Calculated properties

| Compound | Symmetry | Theory | Cell volume per atom [Å³/atom] | measured |
|---|---|---|---|---|
| IrAlSi | F-43m | DFT (r2SCAN) | 15.8 | - |
| B2AsP | R3m | r2SCAN+rVV10 | 12.6 | - |
| Y-Co-Zn compound Y₆Co₂Zn | Immm | DFT (r2SCAN) | 24.9 | - |
| magnesium tantalum nitride (MgTa₂N₄) | P4₁22 | HSEsol | 11.6 | - |
| Ba-Cu-Au compound BaCu₂Au₃ | P6/mmm | DFT (r2SCAN) | 20.0 | - |
| Ag₂CdSnTe₃S | Cm | r2SCAN+rVV10 | 30.7 | - |
| calcium oxide (CaO) | P6₃/mmc | DFT (r2SCAN) | 13.8 | CaO (Fm-3m): volume = 13.97 Å³/atom (293 K, diffraction) |
| ScZrSi₃Cl | Cmcm | DFT (r2SCAN) | 17.9 | - |
| Lu2Zr3S9 | R-3m | r2SCAN+rVV10 | 23.4 | - |
| BeZrN2 | P3m1 | DFT (r2SCAN) | 10.6 | - |
| yttrium tin telluride (Y₂Sn₃Te₆) | C2/m | r2SCAN+rVV10 | 33.9 | - |
| Li₂Ca₁₁Mg₂₁Ga₂O₃₆ | P3m1 | PBE0 | 10.6 | - |